Calculated properties

* rhombohedral LiSn2P2 (R-3m): r2SCAN+rVV10 calculated energy band gap 0.00 eV
* hexagonal Zr3AsTe3 (P6_3/m): r2SCAN+rVV10 D_calc 6.04 g/cm³, cohesive energy per atom 5.22 eV atom⁻¹, N(E_F) 0.521 per eV per atom
* orthorhombic LaScO3 (Imma): HSE06 calculated smallest direct gap 5.57 eV; vs experiment: LaScO3 (Pnma): band gap 6.0 eV (onset of optical conductivity)
* cubic CaGa2O4 (Fd-3m): a calculation of effective masses (r2SCAN on HSE06's structure, without spin-orbit coupling) ⟨m_h*⟩ 5.26 m₀, DOS effective mass of electrons m_de 0.32 m₀, minimum directional electron effective mass 0.32 m₀, maximum directional electron effective mass 0.32 m₀, splitting between the lowest and next conduction bands at the conduction band minimum 2.93 eV, m*_DOS,h 13.63 m₀
* Rb2CaSiO4 (Pmn21): PBEsol net magnetic moment μ 0.00 μB/atom
* tetragonal Rh2CdIn (P4/mmm): r2SCAN cell volume per atom 16.3 Å^3/atom
* Na3Cu3O2Te (R-3m): r2SCAN ion-clamped dielectric constant 7.57, lowest optic-mode frequency ω_opt,min -53 1/cm, max. Gamma-point phonon frequency (incl. LO/TO splitting) 495 1/cm
* hexagonal NaYPd2Bi2 (P6_3/mmc): PBEsol ΔH_f -0.59 eV atom⁻¹
* ferruccite (NaBF4): PBEsol calculated energy band gap 7.93 eV
* monoclinic GeICl (P2_1/m): r2SCAN net magnetic moment μ 0.00 μB/atom
* monoclinic Sr3RuRh5P6 (C2): r2SCAN net magnetic moment μ 0.00 μB/atom
* cubic CaGe3Te4 (Pm-3m): r2SCAN+rVV10 ΔH_f -0.45 eV atom⁻¹
* tetragonal Li6PbSi (P4/mmm), compare: mixture: RPBE RPBE equilibrium volume 17.26 Å^3/atom, RPBE enthalpy of formation ΔH_f at 0 K -0.245 eV atom⁻¹
* rhombohedral NaTh3Bi2Sb2 (R-3m): r2SCAN+rVV10 net magnetic moment μ 0.00 μB/atom
* rhombohedral Ca3WO6 (R3): PBEsol ΔH_f -2.88 eV atom⁻¹; vs experiment: Ca3WO6 (P21/c): formation enthalpy -2933 kJ/mol (298 K)
* rhombohedral CsF3 (R-3m): DD-r2SCANH with spin-orbit coupling calculated energy band gap 6.00 eV